DFT results

With r2SCAN+rVV10, we obtain for AgNaSb₂O₆ [R3] an atomic volume of 13.2 A^3/atom.
Calculations on Pb₂Pt₃Cs₂ [R-3m] with r²SCAN yield an atomic volume of 31.3 A^3/atom.
With r²SCAN, we obtain for PtLaSb [F-43m] an atomic volume of 26.6 A^3/atom.
Calculations on Ni₂MnSc [Fm-3m] with r²SCAN yield an atomic volume of 14.0 A^3/atom.
Calculations on rock-salt LaSb [Fm-3m] with PBEsol yield an atomic volume of 33.6 A^3/atom. Measurements on it find a volume of 34.17 Å³/atom (diffraction).
With HSE06, we obtain for NaLi2Sb [Fm-3m] an atomic volume of 19.6 A^3/atom.
With r2SCAN+rVV10, we obtain for ordered K₁.₅Na₀.₅AuAs [P2₁/m] an atomic volume of 27.1 A^3/atom.
With r2SCAN+rVV10, we obtain for GaCa₂Si₃ [P3m1] an atomic volume of 20.7 A^3/atom.
With r2SCAN+rVV10, we obtain for vacancy-ordered double perovskite Cs2ZrBr6 [Fm-3m] an atomic volume of 34.9 A^3/atom.
Calculations on Sr3SbAs [R-3] with r²SCAN yield an atomic volume of 40.7 A^3/atom.
Calculations on Ca₂SrP₂ [P-3m1] with r²SCAN yield an atomic volume of 28.6 A^3/atom.
With r²SCAN, we obtain for K4Sc2Si2O9 [C2] an atomic volume of 17.7 A^3/atom.